First-principles data

cubic Y$_2$PdAg in Fm$\bar{3}$m by MACE-MPA-0 (machine-learned potential) -> volume 23.0 Å³/atom
TlSbF4 in C2 by HSE -> calculated band gap 5.13 eV
AgCuAl2O4 in P-6m2, -3.6% biaxial strain in the (0001) plane by r²SCAN -> strain normal to the (0001) plane 0.998 %
orthorhombic NbW$_2$Mo$_9$ in Immm, biaxial ε$_∥$ = +1.5%, (010) plane by GGA-PBEsol (remark: doubtful) -> energy relative to the unstrained cell 9.643 meV/atom
CaZn2In in Fm-3m by PET-OMAD-S (machine-learned potential) -> longitudinal speed of sound in a polycrystal 3.698 km/s, transverse speed of sound in a polycrystal 1.973 km/s, elastic Debye temperature 243.0 K
tetragonal AgPN$_2$ in I$\bar{4}$2d by r2SCAN+D3(BJ)-ATM -> calculated band gap 2.40 eV
cubic CsLi$_3$Br$_4$ in Pm$\bar{3}$m by LDA -> elastic Debye temperature 182.5 K
orthorhombic Cu$_2$HgTiSe$_2$Te$_2$ in Fmm2 by r2SCAN+rVV10 -> formation energy -0.41 eV/atom
orthorhombic K$_2$VBr$_3$F in Immm by GGA-PBEsol (remark: not the ground state) -> longitudinal speed of sound in a polycrystal 3.450 km/s, transverse speed of sound in a polycrystal 1.699 km/s, elastic Debye temperature 192.5 K
rhombohedral magnesium gallium selenide (MgGa$_2$Se$_4$) in R$\bar{3}$m by rVV10 -> volume 25.1 Å³/atom
monoclinic CuAu$_3$Sb$_8$ in C2/m by r²SCAN -> calculated band gap 0.00 eV
ZrCu2Zn in Fm-3m by PET-OMAD-S (machine-learned potential) -> volume 14.3 Å³/atom [lab value: volume 14.75 Å³/atom (diffraction)]
PtAlSi in F-43m by SG4 -> density of states within about 0.2 eV of the Fermi level 0.324 states/eV per atom, mean Fermi velocity 9.350 10⁵ m/s, shear modulus (Hill average) 39.15 GPa, Young's modulus (Hill average) 108.8 GPa, elastic constant C11 197.4 GPa, elastic constant C12 147.5 GPa
NiPd5 in Cmmm by GGA-PBEsol -> lowest optical phonon at the zone centre (negative if imaginary) 129.6 cm⁻¹
rhombohedral AuSn$_2$Sb in R$\bar{3}$m, biaxial ε$_∥$ = +3%, (0001) plane by r²SCAN -> density of states within about 0.2 eV of the Fermi level 0.425 states/eV per atom, mean Fermi velocity 9.577 10⁵ m/s, energy relative to the unstrained cell 7.838 meV/atom, mean in-plane stress, positive in tension 1.776 GPa
monoclinic NbVO$_5$ in P2$_1$/m by LDA+U -> calculated band gap 2.01 eV
ZnNi2AuN in P4/mmm by HSE -> volume 11.7 Å³/atom
trigonal Sn$_2$S$_2$SeTe in P3m1, under uniaxial strain of +0.5% in the [1$\bar{1}$00] direction by HSE06+D3(BJ) -> volume 24.3 Å³/atom
SrSnF6 in P312 by MS0 -> volume 17.4 Å³/atom
HfSeH2 in R-3m by rev-vdW-DF2 (remark: without LO-TO splitting) -> highest zone-center phonon 1356 cm-1
triclinic CuInGeTe$_3$Se in P1 by PET-OMAD-S (machine-learned potential) -> volume 28.4 Å³/atom
cubic nickel disilicide (NiSi$_2$) in Fm$\bar{3}$m, biaxial ε$_∥$ = -2.25%, (110) plane by r²SCAN -> lowest optical phonon at the zone centre (negative if imaginary) 311.3 cm⁻¹, electron-phonon coupling constant λ 0.270, electrons' mean free path at 300 K 14.75 nm
BaCdLa2O5 in Immm, on the lattice of BaMgLa2O5 by HSE -> calculated band gap 2.60 eV
tetragonal lithium orthoniobate (Li$_3$NbO$_4$) in I4/mmm by HISS+SOC -> calculated band gap 3.33 eV